Simulation summary

HfTiNb2O8 (space group C222) by SevenNet-0 (machine-learned potential) → formation enthalpy -2.86 eV per atom
PbSnTe2 (space group R-3m) by HSE → theoretical min. direct gap 0.591 eV
LiO4I (space group I41/a), sheet, 3 layers by PBE+D3(BJ) → CBM effective mass 0.81 m_0
Mg2SnGeO6 (space group R3), bismuth-for-tin substitution (Bi_Sn), 1/4 substitution by SCAN → total spin moment per cell 1 μB, largest local spin magnetic moment μ_spin 0.177 μB
Os4Cd3Si3 (space group C2/m), (100) face, 14.0 Å thick by r²SCAN → electronic density of states near the Fermi level (within about 0.2 eV) 0.674 states/eV per atom
CsCl-type RuSi (space group Pm-3m), neutral Si vacancy, 32-atom cell, Ru-rich by GGA-PBEsol → E_f 0.20 eV
V2CSi (space group R-3m), (11-20) face, 7.2 Å thick by GGA-PBE → electronic density of states near the Fermi level (within about 0.2 eV) 0.901 states/eV per atom
chalcopyrite CuInS2 (space group I-42d), (110) surface, 3.9 Å film by GGA-PBEsol → VBM depth below vacuum 5.42 eV; vs lab value: CuInS2 (I-42d): ionisation energy 5.05 eV
GaAlAs2 (space group Pmn21) by HSE06@PBE → theoretical min. direct gap 1.959 eV
MoAl5 (space group P6322) by r²SCAN → cell parameter a 4.869 Å, c-axis length 8.826 Å; vs lab value: a = 4.912, c = 8.86 Å (diffraction)
TaNbAl6 (space group C2/m), Zn substituting for Al (next to 8 Al, 1 Nb and 3 Ta), 1 in 18 by MACE-MPA-0 (machine-learned potential) → substitution energy E_sub 0.40 eV
SnSSe (space group P21/m) by PBE+D3 → formation enthalpy -0.37 eV per atom
HfSnSeSTe2, two-dimensional structure by PW91 → work function 5.56 eV
Hf2Zr2AuCu (space group C2/m) by PET-MAD-S 1.6 (machine-learned potential) → G_VRH 43.78 GPa, VRH Young's modulus 115.5 GPa
Li2TaNbO6 (space group R-3), (11-20) surface, 10.4 Å film by GGA-PBE (remark: doubtful: the cells may differ in a second way, such as a distortion that only some of them made, so their differences needn't come from the stated change) → VBM depth below vacuum 6.81 eV
Na2Au (space group I4/mcm), (101) surface, 8.7 Å film by DFT-LDA (remark: doubtful) → electronic density of states near the Fermi level (within about 0.2 eV) 0.322 states/eV per atom